PBEsol predicts that TiCoCu2 in #99 (remark: without LO-TO splitting) has a highest phonon wavenumber at q = 0 (without LO–TO splitting) of 294 1/cm.
PBEsol gives LuCdGe in #186 (remark: without LO-TO splitting) a highest phonon wavenumber at q = 0 (without LO–TO splitting) of 190 1/cm.
EAM (force field) gives hcp Re in #194 (P = 4 GPa) (remark: without LO-TO splitting) a highest phonon wavenumber at q = 0 (without LO–TO splitting) of 252 1/cm.
TPSS predicts that AgMo3 in Pm-3m (remark: without LO-TO splitting) has a highest phonon wavenumber at q = 0 (without LO–TO splitting) of 243 1/cm.
PBEsol predicts that ε-ZrH2 (P = 5 GPa) (remark: without LO-TO splitting) has a highest phonon wavenumber at q = 0 (without LO–TO splitting) of 1342 1/cm.
PBE predicts that delafossite CuAlO2 in #166 (remark: without LO-TO splitting) has a highest phonon wavenumber at q = 0 (without LO–TO splitting) of 731 1/cm. Experimentally, CuAlO2 (R-3m) has a highest zone-centre phonon of 767 cm⁻¹ (delafossite, powder, Raman spectroscopy).
PET-MAD-S 1.6 (machine-learned potential) predicts that VMoC in I-4m2 (remark: without LO-TO splitting) has a highest phonon wavenumber at q = 0 (without LO–TO splitting) of 795 1/cm.
PBEsol gives wurtzite BeO in P63mc (remark: without LO-TO splitting) a highest phonon wavenumber at q = 0 (without LO–TO splitting) of 871 1/cm. As measured, BeO (P63mc) has a highest zone-centre phonon of 1097 cm⁻¹ (bromellite, Raman).